HSE06 run on K2AgOI in P4/mmm finished: calculated energy gap = 2.31 eV
r2SCAN-L run on NScSn in #187 finished: calculated energy gap = 0.00 eV
HISS run on 3R-CuInO₂, uniaxial strain ∥ [112̄0]: +0.75% finished: calculated energy gap = 2.66 eV
r2SCAN run on AlIn₃P₂Sb₂ in #25 finished: calculated energy gap = 0.48 eV
HSE06+D3(BJ) run on BiI₂O₂Sc in #99 finished: calculated energy gap = 2.99 eV
GW (G0W0@r2SCAN) run on PSi in #166 finished: calculated energy gap = 1.20 eV; vs experiment: PSi (Cmc21): band gap 1.71 eV
AM05 run on O₁₂Sc₆W in #148, shear strain of +5.4% between the [11̄00] and [0001] directions finished: calculated energy gap = 3.14 eV
GAM run on Sc4PdNi2Cu in R-3m, -0.5% biaxial strain in the (10-10) plane finished: calculated energy gap = 0.00 eV
GW (G0W0@r2SCAN) run on SSe₂Zn₃ in #119 finished: calculated energy gap = 2.84 eV
MS1 run on AsCa₄P₂Rb in #123 finished: calculated energy gap = 1.04 eV
HSEsol run on B2 AlPd, shear strain of +3.38% between the [110] and [001] directions finished: calculated energy gap = 0.00 eV
vdW-DF3-opt2 run on AsCa₂PS₆ in #146, (0001) biaxial strain, ε = -1% finished: calculated energy gap = 2.14 eV
PBEsol+D3(BJ) run on As₃In₆NP₂ in #156 finished: calculated energy gap = 0.00 eV
HISS+SOC run on NiAuIn in Imma, +3% uniaxial strain along [010] finished: calculated energy gap = 0.00 eV
WC run on Pd₃Pt₅ in #38 finished: calculated energy gap = 0.00 eV
HSE06 run on IrRu in #129 finished: calculated energy gap = 0.00 eV
MS-B86bl run on NbS in #187 finished: calculated energy gap = 0.00 eV
PBEsol0 run on GaIn₂P₃ in #119, at 4 GPa finished: calculated energy gap = 2.46 eV
HSE06+D3(BJ) run on InSbSeTe₂ in #12 (remark: doubtful: the gap is so narrow that the bands may be crossed or inverted) finished: calculated energy gap = 0.13 eV
LDA run on S₄SrW in #88, in the CaWS₄ lattice finished: calculated energy gap = 0.88 eV
HSE06 run on RuTa₄TiW₄ in #2 finished: calculated energy gap = 0.00 eV
HSE06 run on K2AgLiTeSe in I212121 finished: calculated energy gap = 2.08 eV
HSE06 run on BeSe₃Zn₂ in #44, in the BeZn₂S₃ lattice finished: calculated energy gap = 3.20 eV
rSCAN run on Ag₃FO₄S in #215, in the Ag₃SeO₄F lattice finished: calculated energy gap = 1.21 eV